Q: What does PBEsol give for ZnV2O6 [Amm2] (at 2 GPa)?
A: The atomic volume is 14 Å³/atom.
Experimentally, ZnV2O6 (C2) at ambient pressure has a volume of 11.07 Å³/atom (diffraction).

Q: What does r2SCAN give for PdMg$_3$Ca$_2$ [R-3m]?
A: The atomic volume is 25 Å³/atom.

Q: What does PBEsol give for SrSiNb2O8 [C2/m]?
A: The formation energy per atom is -2.7 eV atom⁻¹.

Q: What does r2SCAN give for CaBa$_2$SiO [C2/m]?
A: The bulk elastic modulus is 43 GPa.

Task: estimate the MS2 result for ZrPd2In [Fm-3m].
Answer: calculated band-gap energy 0.0 eV
When it is measured, the band gap is 0 eV (Heusler, a metal, no gap).

Q: What does B3PW91 give for Cd$_3$MgSe$_4$ [P-43m]?
A: The calculated direct gap E$_g$,dir is 2.308 eV.

Task: estimate the r2SCAN result for PtN2 [Pa-3] (+0.75% uniaxial strain along [001]) (remark: without LO-TO splitting).
Answer: highest optical phonon frequency at Γ 898 cm-1
Experiment gives unstrained PtN2 (Pa-3) a highest zone-centre phonon of 891 cm⁻¹ (Raman).

Q: What does HSE06 give for Nb6MoSn [Pm-3]?
A: The G$_{Hill}$ is 79.77 GPa, the polycrystalline Young's modulus (Hill) is 210.4 GPa, the C11 is 347.3 GPa, the C12 is 117.0 GPa, the C44 is 62.14 GPa and the Poisson's ratio (Hill) is 0.319.

Task: estimate the CHGNet 0.3.0+D3(BJ) (machine-learned potential) result for Bi$_2$SrO$_4$ [R-3m] (+1.5% [11-20] uniaxial strain) (remark: without LO-TO splitting).
Answer: highest optical phonon frequency at Γ 628 cm-1

Task: estimate the r2SCAN+D4 result for RbKAuBi [P21/m] (remark: doubtful).
Answer: average ε$_∞$ 7.608 and directionally averaged long-wavelength refractive index 2.758

Task: estimate the PET-OMAD-S (machine-learned potential) result for Ga$_4$S$_4$TeSe [Imm2].
Answer: G$_{Hill}$ 21.11 GPa, polycrystalline Young's modulus (Hill) 50.25 GPa, Poisson's ratio (Hill) 0.190, longitudinal sound speed in the polycrystalline material 3.666 km s⁻¹, S-wave velocity of the polycrystalline material 2.267 km s⁻¹ and Debye temperature Θ$_D$ from the average sound velocity 255.2 K

Task: estimate the LDA result for SnGe$_3$O$_8$ [Immm] (remark: doubtful: it includes the strain energy of another functional's geometry).
Answer: formation energy per atom -2.0 eV atom⁻¹

Task: estimate the optB88-vdW result for AlIn$_3$P$_3$Sb [Pmm2].
Answer: atomic volume 28 Å³/atom

Task: estimate the PBEsol+D3(BJ) result for CdMgS$_2$ [R3m] (+1.5% equibiaxial strain in (0001)).
Answer: atomic volume 24 Å³/atom

Task: estimate the r2SCAN result for Si$_5$GeSn$_4$ [R3m] (under an applied pressure of 4 GPa).
Answer: lowest zone-centre optic mode frequency (negative when imaginary) 38.36 cm-1

Task: estimate the r2SCAN result for SnRhV [F-43m] (at the lattice parameters of TaRhSn).
Answer: calculated band-gap energy 0.6 eV

Q: What does r2SCAN give for Au$_4$Se$_4$Br$_3$F [P1]?
A: The formation energy per atom is -0.3 eV atom⁻¹.

Task: estimate the PBEsol result for calcium fluoride (CaF$_2$) [P4$_2$/mnm].
Answer: calculated direct gap E$_g$,dir 6.833 eV
Experimentally, CaF2 (Fm-3m) has a smallest direct gap of 12.1 eV (far-UV reflectance).

Task: estimate the PBEsol result for W$_3$B$_2$ [P4/mbm] (remark: without LO-TO splitting).
Answer: highest optical phonon frequency at Γ 591 cm-1

Q: What does r2SCAN give for silicon (Si) [C2/m] (+4.5% equibiaxial strain in (001))?
A: The cell parameter a is 14.45 Å, the lattice parameter b is 4.021 Å, the lattice parameter c is 6.172 Å, the volumetric mass density is 2.096 g/cm3, the mean distance to the closest neighbouring atom is 2.359 Å and the shortest center-to-vertex distance in the Si coordination polyhedron is 2.311 Å.
Measurements on unstrained Si (diamond, Fd-3m) find a density of 2.32 g/cm³ (99.95% purity).

Q: What does HSE06 give for SnPt$_2$Ir [P4/mmm]?
A: The lowest zone-centre optic mode frequency (negative when imaginary) is 106.8 cm-1.

Task: estimate the rVV10 result for La5Au [P4/mmm].
Answer: electronic DOS in a window of about ±0.4 eV centered on the Fermi energy 1.467 states/eV per atom

Task: estimate the vdW-DF-C09 result for Mn$_3$Te$_4$ [R-3m].
Answer: largest atomic spin magnetic moment 4.372 μ_B

Q: What does LDA give for C [Fd-3m] (+1.5% biaxial strain in the (110) plane)?
A: The energy relative to the unstrained structure is 9.734 meV atom⁻¹ and the average in-plane stress (σ$_{xx}$ + σ$_{yy}$)/2 (tensile > 0) is 18.31 GPa.